Calculated properties

crystal, space group, case, functional, result, measured
HfMoNb2Si4, Pmmm, at 20 GPa, GGA-PBE, lattice constant a 3.488 Å; lattice constant b 4.458 Å; lattice constant c 7.392 Å; density 8.272 g/cm³; mean distance to the nearest neighbour 2.525 Å; mean distance from the Mo site to its 12 nearest neighbours 2.735 Å, -
Ga3P2As, "P3m1, #156", -1.6% (0001) biaxial strain, GGA-PBEsol, lattice constant a 3.834 Å; lattice constant c 9.614 Å; density 4.694 g/cm³; mean distance to the nearest neighbour 2.355 Å; shortest distance from P to its first shell of neighbours 2.346 Å; longest distance from P to its first shell of neighbours 2.355 Å, -
tin monoxide (SnO), "Cmce, #64", -, rVV10, lattice constant a 4.620 Å; lattice constant b 5.314 Å; lattice constant c 12.23 Å; density 5.957 g/cm³; mean distance to the nearest neighbour 2.183 Å, "SnO (tetragonal, P4/nmm): density = 6.446 g/cm³ (273 K)"
Mo4Se5Te3, "P3m1, #156", +3.6% (0001) biaxial strain, PBE+D3(BJ), lattice constant a 3.474 Å; lattice constant c 25.69 Å; density 7.182 g/cm³; mean distance to the nearest neighbour 2.602 Å; shortest distance from Te to its first shell of neighbours 2.719 Å; longest distance from Te to its first shell of neighbours 2.720 Å, -
wurtzite InN, P63mc, -, GGA-PBEsol, lattice constant a 3.532 Å; lattice constant c 5.707 Å; density 6.940 g/cm³; mean distance to the nearest neighbour 2.153 Å; shortest distance from In to its first shell of neighbours 2.153 Å; longest distance from In to its first shell of neighbours 2.162 Å, "a = 3.53, c = 5.7 Å (wurtzite, powder X-ray diffraction), density = 6.89 g/cm³ (298 K, Archimedean displacement)"
tungsten trioxide (WO3), "P-42_1m, #113", -, GGA-PBE, lattice constant a 7.633 Å; lattice constant c 3.927 Å; density 6.731 g/cm³; mean distance to the nearest neighbour 1.794 Å; shortest distance from W to its first shell of neighbours 1.772 Å; longest distance from W to its first shell of neighbours 2.165 Å, WO3 (P21/c): density = 7.16 g/cm³
MgTiOs2C4, "P4mm, #99", -, GGA-PBE, lattice constant a 3.593 Å; lattice constant c 7.393 Å; density 8.711 g/cm³; mean distance to the nearest neighbour 1.749 Å, -
8H-silicon carbide, -, [11-20] axis strained uniaxially by -0.75%, GGA-PBE, lattice constant a 3.093 Å; lattice constant c 20.25 Å; density 3.188 g/cm³; mean distance to the nearest neighbour 1.889 Å; shortest distance from Si to its first shell of neighbours 1.889 Å; longest distance from Si to its first shell of neighbours 1.903 Å, "unstrained SiC (6H, P63mc): density = 3.218 g/cm³ (300 K, X-ray powder diffraction); unstrained SiC (8H, P63mc): a = 3.078, c = 20.108 Å"